Simulation summary

Crystal; Symmetry; Case; measured; Theory; Calculated band gap [eV]
orthorhombic antiperovskite Ca3SiO; No. 62; pressure: 1.5 GPa; Ca3SiO (Pnma) at ambient pressure: band gap = 0.87 eV (powder, diffuse reflectance); GW (G₀W₀@HSE06); 0.91